Simulation summary

## chalcopyrite CuGaS2 (I-42d)
DFT-PBEsol results
remark: without LO-TO splitting
top zone-centre optical mode: 356 cm⁻¹
experiment: highest zone-centre phonon = 372 cm⁻¹ (chalcopyrite, Raman spectroscopy)

## titanium tin carbide MAX phase (No. 194)
HSE06, corrected for spin-orbit coupling results
heat of formation: -0.8 eV atom⁻¹

## diopside (calcium magnesium metasilicate)
DFT-r2SCAN results
εs: 8
experiment: static permittivity = 7.16 (diopside)

## filled skutterudite CeFe4P12 (Im-3)
vdW-DF-cx results
total magnetic moment per atom: 0.0 Bohr magnetons per atom

## barium manganite (BaMnO3) (No. 186)
rev-vdW-DF2 results
heat of formation: -2.5 eV atom⁻¹

## Ba2CoWO6 (No. 225)
PBE+D3 results
heat of formation: -2.4 eV atom⁻¹

## 1T-TiSe2 (P-3m1)
PBE+D3 results
unit-cell parameter a: 3.481 angstrom
c: 5.870 angstrom
experiment: a = 3.53, c = 6 Å (CdI2 type)

## D022 TiAl3 (I4/mmm)
DFT-r2SCAN results
heat of formation: -0.4 eV atom⁻¹
experiment: formation enthalpy = -34 kcal/mol, or -0.369 eV/atom

## Ba3Ho2P4S16 (No. 60)
r2SCAN+D4 results
mean atomic volume: 25 Å^3/atom
experiment: volume = 24.58 Å³/atom (293 K, diffraction)

## Ba6Al4(B6O13)(B6O14)(BO3)2 (P-1)
r2SCAN+D3 results
theoretical band gap: 5.2 eV

## inverse Heusler Fe2CoGa
HSE06+D3 results
total magnetic moment per atom: 1.8 Bohr magnetons per atom
experiment: Fe2CoGa (L2_1, Fm-3m): saturation moment per atom = 1.27 μB

## AlSb (F-43m)
DFT (LDA) results
εs: 13
experiment: static permittivity = 12.04

## SrAuSi3 (I4mm)
PBE+D3 results
longitudinal sound speed cl: 4.83 km/s
S-wave velocity VS: 2.62 km/s
Debye temperature: 325 K
experiment: Debye temperature = 410 K (BaNiSn3 type, polycrystal, calorimetric, specific heat)

## Gd4GaSbS9 (No. 41), r2SCAN-optimized structure
r2SCAN0 results
theoretical direct band gap: 4.09 eV
experiment: band gap = 2.41 eV (orthorhombic)

## orthorhombic silicon disulfide
revPBE+D3 results
mean atomic volume: 22 Å^3/atom
experiment: volume = 24.96 Å³/atom (diffraction)

## GdPt (No. 62)
r2SCANh results
unit-cell parameter a: 7.136 angstrom
b lattice parameter: 4.530 angstrom
c: 5.590 angstrom
experiment: a = 7.164, b = 4.458, c = 5.574 Å (diffraction, on the paper's own axes)